Simulation summary

Formula & Space group & Case & Theory & Remark & Result & experimental value \\
\hline
KSe4S4 & I-4 & - & r²SCAN & - & DOS within ~0.4 eV of EF 0.414 states/eV per atom; ω_max(Γ) of the simulation cell 500.9 cm⁻¹ & - \\
tetragonal Al₂CuZr & No. 123 & - & r²SCAN & - & mass density 5.345 g/cm3; average distance from each atom to its closest neighbor 2.831 Å; unit-cell edge length a 4.046 Å; length of lattice vector c 3.962 Å; ⟨d⟩ from the Zr site to its 12 NNs 2.841 Å & - \\
ferroelectric lithium niobate & - & - & LAK & - & heat of formation -2.78 eV atom⁻¹ & formation enthalpy -1365.2 kJ/mol (hexagonal, 298 K) \\
PbCd4Se5 & Imm2 & - & LDA & - & calculated minimum direct band gap 1.357 eV & - \\
Ta2Se3 & P21/m & -2% biaxial strain in the (010) plane & GGA-PBEsol & - & lowest Γ-point phonon frequency excluding acoustic modes (imaginary reported as negative) 81.78 cm⁻¹ & - \\
triclinic SnAlNaTeSe₃ & No. 1 & external pressure of 4 GPa & HSE06 & - & calculated minimum direct band gap 2.743 eV & - \\
LaZnSi & P-6m2 & - & HSEsol & - & calculated Eg 0.00 eV & - \\
tetragonal CaKRbH₄ & No. 107 & shear strain of +1.8% between the [001] and [100] directions & RS-DDH & - & calculated minimum direct band gap 6.011 eV & - \\
tetragonal Al₂GaN₃ & No. 119 & -4.5% [001] uniaxial strain, lateral dimensions fixed & HSE06 & - & calculated Eg 4.54 eV & Al2GaN3 (alloy, P63mc): band gap 4.87 eV (film, optical transmittance and reflectance) \\
rhombohedral AlGa₃O₆ & No. 148 & - & MACE-MPA-0 (machine-learned potential) & - & average volume per atom 9.9 A^3/atom & - \\
rhombohedral Al₂MgB₂O₇ & No. 155 & - & HSE06 & - & calculated minimum direct band gap 6.540 eV & - \\
cubic AlFeMnW & No. 216 & (001)-plane biaxial strain: -1% & r2SCAN+rVV10 & - & DOS within ~0.2 eV of EF 0.145 states/eV per atom; E_strained − E_unstrained 4.189 meV/atom; direction-averaged in-plane stress σip (positive for tension) -5.534 GPa & - \\
cubic Zn₃BeTe₄ & No. 215 & +3% (001) biaxial strain, out-of-plane dimension fixed & CAM-B3LYP & - & calculated minimum direct band gap 4.666 eV & - \\
orthorhombic CrTi₂ & No. 63 & - & HSE06 & - & calculated Eg 0.00 eV & - \\
Mg3La3Cu2AuZn3 & Imm2 & - & BEEF-vdW & - & heat of formation -0.36 eV atom⁻¹ & - \\
AlBPSb & P3m1 & - & GGA-PBEsol & without LO-TO splitting & highest-frequency Γ mode without LO–TO splitting 659 cm⁻¹ & - \\